Calculated properties

When a (11-20)-oriented CuPt-ordered AlInP2 surface (8.0 Å thick) is calculated with PET-OMat-S (machine-learned potential), the surface energy per unit area is 0.7 J m-2. We ran PBE on Sn2Si3C4Ge (P1) and found that its density ρ is 5.115 g/cm³, its mean distance to the closest neighbouring atom is 2.023 angstrom, its lattice constant a is 4.891 angstrom, its lattice constant b is 5.871 angstrom, its unit-cell edge length c is 5.960 angstrom and its average distance from Si to its 3 nearest neighbors is 1.951 angstrom. When monoclinic CdCaC2O6 (P2_1/c) is calculated with MACE-MPA-0 (machine-learned potential), the average volume per atom is 13 Å^3/atom. We ran HSE06@PBE on the neutral point defect V(O) (next to 1 Ge and 2 Hf) in orthorhombic hafnium germanate (HfGeO4) (Cmmm) (24-atom simulation cell) and found that its calculated largest eigenvalue gap in the neighborhood of the Fermi level is 2.971 eV and its calculated ε(lowest unoccupied) − ε(highest occupied) is 2.971 eV. When the point defect Ti(Mn) in hexagonal MnPtGa intermetallic (P6_3/mmc) (25% Ti substitution) is calculated with r2SCAN (remark: doubtful), the density of states within about 0.4 eV of the Fermi energy is 0.433 states/eV per atom, the spin polarisation in the vicinity of the Fermi level is -15.89 %, the total spin moment per cell is 10.95 μ_B and the highest spin moment of any atom is 3.995 μ_B. We ran r2SCAN+D3(BJ) on a sheet of Ga4TeSeS2 (Cm) (2 layers) and found that its cleavage energy is 0.3 J m-2. When the point defect Ga(Sn) in rhombohedral Si4Ge3Sn (R3m) (1 out of 4) is calculated with PBE, the energy of substitution is -0.2 eV. When a two-dimensional crystal of monoclinic indium gallium telluride (In3GaTe4) (Pm) (3-layer) is calculated with r2SCAN+D3(BJ) (remark: doubtful), the VBM depth below vacuum is 5.2 eV. We ran SevenNet-l3i5 (machine-learned potential) on ilmenite-type magnesium titanate and found that its average volume per atom is 11 Å^3/atom. Measurements on it find a volume of 10.25 Å³/atom (diffraction). We ran r2SCAN on the neutral point defect O(i) in pyrite-type palladium diarsenide (in the palladium-rich limit, using a cell of 24 atoms) (remark: doubtful: it includes the strain energy of another functional's geometry) and found that its formation enthalpy is 0.6 eV. We ran LDA on cubic lithium vanadium bromide (Li6VBr8) (Fm-3m) and found that its net magnetization is 0.2 Bohr magnetons per atom. When a neutral Si interstitial in TaSiC2 (P3m1) (36-atom cell) is calculated with PBEsol, the largest host-atom relaxation distance is 2.118 angstrom.